DFT results

| Crystal | Space group | Case | Method | Remark | Result | measured |
|---|---|---|---|---|---|---|
| La₇Ni₄B₉ | C2/m, #12 | - | DFT-PBE | - | cell volume per atom 18.8 Å³/atom | - |
| Na₂CoCrF₇ | C2/m, #12 | - | PBE+U | - | cell volume per atom 13.2 Å³/atom | Na2CoCrF7 (C2/c): volume 12.62 Å³/atom (diffraction) |
| MoReS4 | - | sheet | DFT-r2SCAN | doubtful: it includes the strain energy of another functional's geometry | ΔEf -0.64 eV/atom | - |
| Pd₂NiPtGe₄ | Pm, #6 | biaxially strained by -2.4% in the (001) plane | DFT (LDA) | - | cell volume per atom 14.8 Å³/atom | - |
| Li2Fe2B2O7 | P-31c | - | DFT-r2SCAN | - | magnetic moment per atom 0.00 Bohr magnetons per atom | - |
| NaAg₂ | Fd-3m, #227 | - | DFT (LDA) | without LO-TO splitting | maximum zone-center phonon frequency (no LO-TO splitting) 255 cm^-1 | - |
| Ti₂CSe₂ | I4/mmm, #139 | under an applied pressure of 6 GPa | PBE+D3(BJ) | doubtful | density of states within about 0.2 eV of the Fermi energy 0.384 states/eV per atom | - |
| ordered NbAs₀.₂₅P₀.₇₅ | C2, #5 | biaxially strained by +1.5% in the (010) plane | DFT-PBEsol | - | cell parameter a 4.809 Å; b-axis length 11.21 Å; lattice parameter c 4.808 Å; density 6.914 g/cm3; nearest-neighbor distance averaged over all atoms 2.538 Å; shortest P–X distance (X in the first shell) 2.517 Å | - |